Computed values

formula & symmetry & system & observed & theory & remark & result \\
\hline
Ru3Rh & #187 & - & - & GGA-PBEsol & - & lattice constant a 2.690 Å; lattice constant c 8.530 Å; density 12.62 g/cm³; mean distance to the nearest neighbour 2.621 Å; mean distance from Ru to its 12 nearest neighbours 2.658 Å \\
ScKBr4(010) & #65 & film 15.9 angstroms in thickness & - & GGA-PBEsol & - & surface energy 0.06 J/m² \\
α-AgGaO2 & R-3m & (11-20) surface, 6.0 Å film & bulk AgGaO2 (3-layer polytype, R-3m): band gap 2.5 eV (powder, diffuse reflectance) & HSE06@PBE & - & calculated band gap 2.08 eV \\
NbTaC2 & #1 & molybdenum incorporated on the niobium sublattice (Mo_Nb) (site 2 of 3), substituted fraction x = 1/6 & - & GGA-PBEsol & - & lattice constant a 3.137 Å; lattice constant b 5.432 Å; lattice constant c 8.298 Å; mean distance from the doped site to its 6 nearest neighbours 2.219 Å; change in volume per atom -0.661 % \\
Ti2SrBaO6 & #225 & - & - & revPBE & doubtful: it includes the strain energy of another functional's geometry & energy of mixing from SrTiO3 and BaTiO3 in the Pm-3m structure 5.718 meV/atom \\
alpha-quartz SiO2(0001) & #154 & film 7.3 angstroms in thickness & bulk SiO2 (P42/mnm): optical gap 8.75 eV (single crystal, 290 K, optical absorption threshold) & HSE06@PBE & - & calculated smallest direct gap 5.556 eV \\
Cu2SiO4 & #141 & - & - & vdW-DF-cx & doubtful & volume 10.2 Å³ per atom \\
D023 Al3Zr & #139 & neutral aluminum vacancy (V_Al) (site 1 of 3), calculated in a cell of 40 atoms & - & GGA-PBEsol & - & density of states within about 0.4 eV of the Fermi level 0.328 states/eV per atom \\